Crystal & Symmetry & Method & Mean atomic volume [A^3/atom] & measured \\
\hline
cubic Nb3S & Pm-3n, #223 & r2SCAN & 16.1 & - \\
MgNbNi2 & Fm-3m & HSE06 & 13.8 & - \\
tetragonal TiNbO4 & I-4m2, #119 & r2SCAN & 12.4 & - \\
In3GaTeSe2S & P1 & rev-vdW-DF2 & 29.5 & - \\
tetragonal Ca2MgGeN & P4/mmm, #123 & optB86b-vdW & 19.6 & - \\
hexagonal Ta6FeP2 & P-62m, #189 & HSE12s+SOC & 15.5 & - \\
monoclinic In2S3 & Cm, #8 & SevenNet-0 (machine-learned potential) & 31.4 & In2S3 (R-3c): volume 21.83 Å³/atom (diffraction) \\
tetragonal Hf2AuAl & I4/mmm, #139 & LAK & 19.3 & - \\